First-principles data

Within PBE+D3(BJ), WMoS2Se2 (P3m1) (+4.5% biaxial strain parallel to (0001)) is found to have a volume per atom of 19.9 A^3/atom.
Within LDA, cubic perovskite AgTaO3 is found to have a volume per atom of 12.0 A^3/atom. In experiments on AgTaO3 (R3c), the volume is 12.10 Å³/atom (diffraction).
Within LDA, HgBr2 (P4_2/nmc) is found to have a volume per atom of 30.4 A^3/atom. As measured, HgBr2 (Cmc21) has a volume of 32.73 Å³/atom (diffraction).
Within vdW-DF, Pb4Sn3Se7 (R-3m) (-2% biaxial strain in the (0001) plane) is found to have a volume per atom of 30.7 A^3/atom.
Sr2PbTiO6 (P4mm) was studied in PET-MAD-S 1.6 (machine-learned potential), where its volume per atom equals 13.9 A^3/atom.
Mg2HgZnO4 (P4mm) was studied in vdW-DF-cx (remark: doubtful: it relaxed to a cell whose proportions differ from the given one's by over 8%), where its volume per atom equals 11.3 A^3/atom.
CoNi3Si8 (Pmmm) (+1.2% [001] uniaxial strain) was studied in GFN1-xTB (tight binding), where its volume per atom equals 14.6 A^3/atom.
Within SevenNet-0 (machine-learned potential), baddeleyite-type TiO2 (P21/c) is found to have a volume per atom of 9.9 A^3/atom. Measurements on it find a volume of 8.68 Å³/atom (diffraction).
Tb3Fe2Cu2Pb4 (C2/m) was studied in PBE, where its volume per atom equals 22.2 A^3/atom.
Within PBE+D3(BJ), Cd2Hg2SeSTe2 (Pmm2) is found to have a volume per atom of 31.3 A^3/atom.
MgHg3Zn2S6 (P3m1) (-0.75% uniaxial strain along [0001]) was studied in MACE-MPA-0+D3(BJ) (machine-learned potential), where its volume per atom equals 23.1 A^3/atom.
ZrSi3O8 (Cmmm) was studied in PET-OMat-S (machine-learned potential), where its volume per atom equals 9.3 A^3/atom.
Within PBEsol, akimotoite (MgSiO3) (R-3) is found to have a volume per atom of 8.9 A^3/atom. When MgSiO3 (R-3) is measured, the volume is 8.75 Å³/atom (diffraction).
Within CHGNet 0.3.0 (machine-learned potential), alpha-cristobalite-like CO2 (P41212) is found to have a volume per atom of 7.8 A^3/atom. As measured, CO2 (Pa-3) has a volume of 14.82 Å³/atom (150 K, diffraction).
Cs2SnGeBr3Cl3 (Pmmm) (+1.5% biaxial strain parallel to (001)) was studied in PBEsol, where its volume per atom equals 33.8 A^3/atom.
zinc-blende SiC was studied in SevenNet-0 (machine-learned potential), where its volume per atom equals 10.5 A^3/atom. Measurements on it find a volume of 10.35 Å³/atom (diffraction).